1. CoRuSi2 (space group #123): PET-OMat-S (machine-learned potential) volume 12 Å3/atom
2. fluorite-type barium difluoride, P = 2 GPa: DFT (PBEsol) volume 19 Å3/atom [observed: BaF2 (Fm-3m) at ambient pressure: volume = 19.86 Å³/atom (diffraction)]
3. orthorhombic dicalcium silicide: DFT (PBEsol) (remark: without LO-TO splitting) maximum zone-center phonon frequency (no LO-TO splitting) 264 cm^-1
4. Mg2Si (space group Fm-3m), +0.8% uniaxial strain along [111]: DFT (PBE) volume 22 Å3/atom [observed: unstrained Mg2Si (Fm-3m): volume = 21.22 Å³/atom (diffraction)]
5. tetragonal magnesium difluoride, P = 9 GPa: DFT (PBE) volume 10 Å3/atom [observed: MgF2 (P42/mnm) at ambient pressure: volume = 10.87 Å³/atom (diffraction)]
6. NbAlCO (space group #156): DFT (PBEsol) frequency of the lowest Γ-point optical mode (negative values denote imaginary frequencies) 122.0 cm^-1
7. AlN (aluminium nitride), +2.4% uniaxial strain parallel to [1-100]: DFT (PBE) ΔE vs. the undeformed cell 5.745 meV per atom, σ (uniaxial, tension positive) 7.492 GPa
8. NaTl-type InNa: optB88-vdW electronic density of states near the Fermi level (within about 0.2 eV) 0.256 states/eV per atom, mean Fermi velocity ⟨v_F⟩ 7.427 10⁵ m/s
9. CrB-type niobium monoboride, +2.25% shear, axes [010] and [001]: DFT-LDA electronic density of states near the Fermi level (within about 0.2 eV) 0.237 states/eV per atom, mean Fermi velocity ⟨v_F⟩ 5.882 10⁵ m/s
10. TiHf2C2N (space group #156): PET-OMAD-S (machine-learned potential) B_0 239 GPa
11. hexagonal rhenium diboride (space group #194), -1% uniaxial strain parallel to [0001]: DFT (PBEsol) unit-cell edge length a 2.896 Å, c-axis lattice parameter 7.375 Å, D_calc 12.89 g/cm^3, mean NN distance 1.946 Å, smallest first-neighbour distance of boron 1.819 Å, longest center-to-vertex distance in the B coordination polyhedron 1.819 Å [observed: unstrained ReB2 (hexagonal ReB2 type, P63/mmc): a = 2.901, c = 7.482 Å (powder X-ray diffraction); unstrained ReB2 (hexagonal, P63/mmc): density = 12.68 g/cm³ (theoretical density from lattice)]
12. Ag (elemental silver): DFT (PBE) volume 18 Å3/atom [observed: volume = 17.06 Å³/atom (diffraction)]